Computed values

With hybrid DFT (HSE06), we obtain for the (0001) face of MgPd4Sn2 (No. 166) (slab thickness = 21.7 Å) a computed electronic band gap of 0.00 eV.
With PBEsol+D3(BJ), we obtain for Ag2Ga2SeTe3 (No. 5) a computed electronic band gap of 0.24 eV.
Calculations on the (10-10) face of Ca2PbBr6 (No. 162) (slab thickness = 6.3 Å) with GW (G0W0 from r2SCAN) yield a computed electronic band gap of 6.35 eV.
With hybrid DFT (HSE06), we obtain for the (010) face of IrAsTe (No. 29) (slab thickness = 6.2 Å) a computed electronic band gap of 1.46 eV.
Calculations on ZrAgZn2 (No. 63) with DFT (r2SCAN) yield a computed electronic band gap of 0.00 eV.
With mTASK, we obtain for In2Al3As4Sb (No. 44) a computed electronic band gap of 2.03 eV.
With N12, we obtain for the (110) surface of Pt3Pd2 (I4/mmm) (7.8 Å film) a computed electronic band gap of 0.00 eV.
With optB86b-vdW, we obtain for the (100) face of Li2HgSiSe4 (No. 121) (slab thickness = 14.3 Å) a computed electronic band gap of 0.75 eV.
Calculations on the (100) surface of Ca3Cu2Al7 (C2/m) (9.0 Å film) with hybrid DFT (HSE06) yield a computed electronic band gap of 0.00 eV.
Calculations on the (100) face of Ti2IrGe2 (No. 128) (slab thickness = 9.6 Å) with hybrid DFT (HSE06) yield a computed electronic band gap of 0.00 eV.
Calculations on the (001) face of Li3Ba2TaN4 (No. 15) (slab thickness = 19.2 Å) with BEEF-vdW yield a computed electronic band gap of 1.28 eV.
With hybrid DFT (HSE06), we obtain for the (10-10) face of SrCaF2 (No. 166) (slab thickness = 11.8 Å) a computed electronic band gap of 0.00 eV.
Calculations on the (10-10) face of Fe3As (No. 194) (slab thickness = 13.0 Å) with hybrid DFT (HSE06) yield a computed electronic band gap of 0.00 eV.
With HISS, we obtain for the (11-20) face of SrMg2As2 (No. 164) (slab thickness = 8.8 Å) a computed electronic band gap of 2.15 eV.
Calculations on a 2D slab of ScSeCl (No. 59) (N = 3 layers) with HSE06+D3 yield a computed electronic band gap of 2.39 eV.
With DFT (r2SCAN), we obtain for the (100) face of Au4InSnSb2 (No. 139) (slab thickness = 14.1 Å) a computed electronic band gap of 0.00 eV.
With hybrid DFT (HSE06), we obtain for the (001) face of Ti2VGe6 (No. 21) (slab thickness = 20.0 Å) a computed electronic band gap of 0.00 eV.
With r2SCAN+D3(BJ)-ATM, we obtain for the (100) face of AgCuS (No. 62) (slab thickness = 11.9 Å) a computed electronic band gap of 0.43 eV. In experiments on bulk AgCuS (room-temperature orthorhombic (beta), Cmc21), the band gap is 0.9 eV (optical diffuse reflectance).
Calculations on the (001) face of NiCu (No. 12) (slab thickness = 8.5 Å) with DFT-PBEsol yield a computed electronic band gap of 0.00 eV.
With r2SCAN+rVV10, we obtain for MnNiN2 (No. 122) a computed electronic band gap of 0.00 eV.
With hybrid DFT (HSE06), we obtain for Fr4HgAsP (P21/m) a computed electronic band gap of 0.77 eV.
Calculations on SrPtAlGaSi (No. 5) with hybrid DFT (HSE06) yield a computed electronic band gap of 0.00 eV.
Calculations on the (110) face of Al2GeSe (No. 122) (slab thickness = 10.1 Å) with hybrid DFT (HSE06) yield a computed electronic band gap of 1.10 eV.
With HSE06+D3(BJ), we obtain for a sheet of NpSe3 (P21/m) (1 layer) (remark: doubtful) a computed electronic band gap of 0.92 eV.
With SOGGA, we obtain for Hg2SeS (No. 8) a computed electronic band gap of 0.00 eV.
Calculations on the (11-20) face of CsSrSbBr6 (No. 149) (slab thickness = 11.4 Å) with HSE12 (remark: doubtful: the cells may differ in a second way, such as a distortion that only some of them made, so their differences needn't come from the stated change) yield a computed electronic band gap of 3.67 eV.
With DFT-PBEsol, we obtain for the (100) face of InAl2As3 (No. 31) (slab thickness = 4.1 Å) a computed electronic band gap of 1.75 eV.
Calculations on the (110) face of RbKMnF6 (No. 216) (slab thickness = 5.9 Å) with vdW-DF-C09 yield a computed electronic band gap of 2.46 eV.
Calculations on the (100) face of Ti2C (No. 62) (slab thickness = 9.9 Å) with hybrid DFT (HSE06) yield a computed electronic band gap of 0.00 eV.
Calculations on a (110) surface slab of Co3Pt2Al (film thickness ca. 8 Å, Miller indices {110} referred to the underlying tetragonal lattice) with SOGGA yield a computed electronic band gap of 0.00 eV.
Calculations on the (100) surface of La4Cu2O (I4/mmm) (4.9 Å film) with hybrid DFT (HSE06) yield a computed electronic band gap of 0.00 eV.
With DFT-PBEsol, we obtain for the (001) surface of TiGeO4 (P21/c) (4.9 Å film) a computed electronic band gap of 2.39 eV.